hybrid DFT (HSE06) predicts that orthorhombic magnesium ditelluride (Pnnm) has a calculated bandgap of 1.45 eV. WC gives rhombohedral aluminum carbide (+3.38% shear strain between [1-100] and [0001]) a calculated bandgap of 1.24 eV. In experiments on unstrained Al4C3 (R-3m), the band gap is 2.3 eV (single crystal, optical absorption). HSE06+D3 gives rhombohedral Br1 Cl1 I1 La1 (R3m) a calculated bandgap of 3.79 eV. vdW-DF2 predicts that TaNb2N3 (P31m) (on the lattice of TaW2N3) has a calculated bandgap of 0.00 eV. SCAN0 gives KLi2LaP2 (P-3m1) a calculated bandgap of 2.49 eV. DFT (r2SCAN) predicts that Li2PtO3 (C2/m) (at 15 GPa) has a calculated bandgap of 2.60 eV. Experiment gives Li2PtO3 (C2/m) at ambient pressure a band gap of 2.3 eV (UV-visible reflectance). DD-RSH-CAM predicts that rhombohedral ordered Cd0.4Hg0.4Zn0.2S (R3m) (+1.5% biaxial strain in the (0001) plane, other dimensions held) has a calculated bandgap of 1.40 eV. hybrid DFT (HSE06) gives MnGa2Se4 (I-4) a calculated bandgap of 2.46 eV. In the lab, it shows a band gap of 2.67 eV (defective chalcopyrite, single crystal, 0 K, temperature-dependent optical absorption). HSE03+SOC predicts that HfGe2 (Cmcm) (-1% uniaxial strain along [001]) has a calculated bandgap of 0.00 eV. In experiments on unstrained HfGe2 (Cmcm), the band gap is 0 eV (a metal, no gap). DFT-PBEsol predicts that tetragonal ordered CaS0.5Se0.5 (P4/mmm) (on the lattice of Sr2SSe) has a calculated bandgap of 2.34 eV. r²SCAN-L predicts that tetragonal Al5 Cu1 Zr1 (P4/mmm) has a calculated bandgap of 0.00 eV. vdW-DF3-opt1 gives LaYCN2O2 (P3m1) a calculated bandgap of 3.72 eV. hybrid DFT (HSE06) gives NiSn (P63/mmc) a calculated bandgap of 0.00 eV. PBEsol+DMFT gives cubic K1 Li3 S4 Ti1 (P-43m) a calculated bandgap of 2.98 eV. WC predicts that Na3AuO (Pm-3m) (+3% biaxial strain in the (001) plane) has a calculated bandgap of 0.95 eV. HSE12s gives Sc2HfIr2 (P-3m1) (+1.5% uniaxial strain along [11-20]) a calculated bandgap of 0.00 eV. DFT (r2SCAN) gives monoclinic Cd1 Hg2 In3 O3 Sb3 (Cm) a calculated bandgap of 0.41 eV. GFN1-xTB (tight binding) gives orthorhombic titanium trisulfide (Cmcm) (+1.5% biaxial strain in the (010) plane) (remark: doubtful: it relaxed to a cell whose proportions differ from the given one's by over 8%) a calculated bandgap of 0.58 eV. In experiments on unstrained TiS3 (P21/m), the band gap is 1.3 eV. HISS predicts that cubic Rh1 W3 (Fm-3m) has a calculated bandgap of 0.00 eV. DD-r²SCANH predicts that NaBrF2 (P63/mmc) (-1% uniaxial strain along [0001]) has a calculated bandgap of 5.74 eV. DFT (r2SCAN) gives SnGe7 (Pmm2) a calculated bandgap of 0.00 eV. Measurements on SnGe7 (alloy, Fd-3m) find a band gap of 0.44 eV (film, 295 K, micro-photoluminescence peak of the direct band-edge emission). DFT-PBEsol predicts that CaGeF6 (R-3m) has a calculated bandgap of 5.47 eV. hybrid DFT (HSE06) predicts that beta-magnesium arsenide has a calculated bandgap of 1.51 eV. When Mg3As2 (cubic, Ia-3) is measured, the band gap is 2.6 eV. DFT (r2SCAN) gives orthorhombic La1 Mg2 Zn2 (Fmmm) a calculated bandgap of 0.00 eV. DFT (LDA) predicts that alpha-quartz SiO2 (P3221) (at 4.5 GPa) has a calculated bandgap of 6.30 eV. Experiment gives SiO2 (quartz, P3121) at ambient pressure a band gap of 9.0 eV (approximate). v2-sregTM predicts that monoclinic Al1 Bi1 Se1 (P21/m) (+1.2% uniaxial strain along [010]) has a calculated bandgap of 0.72 eV. hybrid DFT (HSE06) gives monoclinic Cu1 S1 Se2 Sn1 Y1 (Cc) a calculated bandgap of 1.70 eV. hybrid DFT (HSE06) gives orthorhombic ordered Hf0.5Ti0.5NiW (Imm2) a calculated bandgap of 0.00 eV. HISS gives trigonal As1 In6 N5 (P31m) a calculated bandgap of 0.91 eV. DD-r²SCANH gives hexagonal H1 S1 Y1 (P-6m2) (+1.6% biaxial strain in the (11-20) plane, other dimensions held) a calculated bandgap of 2.95 eV. r²SCANh gives zinc blende cadmium telluride (+1.12% shear strain between [001] and [110]) a calculated bandgap of 1.61 eV. As measured, unstrained CdTe (zincblende, F-43m) has a band gap of 1.56 eV (300 K). DSH gives orthorhombic O8 Se3 Te1 (Ama2) (-3% uniaxial strain along [010], other dimensions held) a calculated bandgap of 5.72 eV.